Computed values

Au2Ni2TeO6 [C2/m] / PBEsol+DMFT (remark: not the ground state) / calculated band gap 0.20 eV
Ca2B2SiO7 [P-421m], +2% uniaxial strain along [100], other dimensions held / PBE0 / calculated band gap 8.24 eV
LaAu2O4 [I4_1/a] / HSE / calculated band gap 0.00 eV
In2Al5P6As [R3m], +0.75% biaxial strain in the (11-20) plane / HSE / calculated band gap 1.92 eV
Hf8NiGe3 [P422], +3% shear strain between [100] and [001] / r²SCAN / calculated band gap 0.00 eV
ordered In0.5Al0.5As [P3m1] / HSE / calculated band gap 1.14 eV
ordered As2S1.5Te1.5, two-dimensional (2D) nanosheet, -3% biaxial strain in its plane / GGA-PBEsol / calculated band gap 0.66 eV
RhCuAl3 [I4mm] / GGA-PBEsol / calculated band gap 0.00 eV
CaSrP2Te3Se3 [P1] / M06-SX / calculated band gap 2.85 eV
Ba2CuO3 [Immm], +2.4% biaxial strain in the (001) plane / PBEsol+DMFT / calculated band gap 0.00 eV
KAgO2 [Pmmm] / HSE / calculated band gap 2.34 eV
rutile-type WO2, -0.5% biaxial strain in the (100) plane / OFR2 / calculated band gap 0.00 eV
Si5C3 [P-4m2] / GFN1-xTB (tight binding) / calculated band gap 0.00 eV
BaPbTeO6 [P312] / HSE / calculated band gap 3.46 eV
LaScPtNiZn4 [Amm2] / HSE / calculated band gap 0.00 eV
InBN2 [P3m1], on the lattice of GaBN2 / HSEsol / calculated band gap 2.76 eV
Al5Ga3P4As4 [P1], -4.5% uniaxial strain along [100], other dimensions held / HSE / calculated band gap 0.00 eV
Ti2Cu3 [I4/mmm], +1.5% shear strain between [001] and [100] / HSE / calculated band gap 0.00 eV
SiO2 [I4_1/amd] / DD-PBE0 / calculated band gap 10.09 eV; vs experimental value: SiO2 (quartz, P3121): band gap 9.0 eV (approximate)
PdAg2Zn2 [R-3m] / PBEsol+SOC / calculated band gap 0.00 eV
ZnAc2O4 [I4/mmm], +0.5% biaxial strain in the (001) plane / GGA-PBEsol / calculated band gap 0.83 eV
2H-WS2 [P6_3/mmc], +1.2% shear strain between [1-100] and [0001] / r²SCAN+D3(BJ) / calculated band gap 1.12 eV; vs experimental value: WS2 (layered van der Waals crystal, P63/mmc): band gap 1.4 eV (300 K, ionic liquid-gated ambipolar transistor transfer curves)
LiYbTe2 [R-3m] / HSE (remark: 4f levels left out) / calculated band gap 1.65 eV
Al2Te3 [I4_1md], +3.6% uniaxial strain along [110] / LDA+SOC / calculated band gap 1.41 eV; vs experimental value: unstrained Al2Te3 (phase not stated): band gap 2.5 eV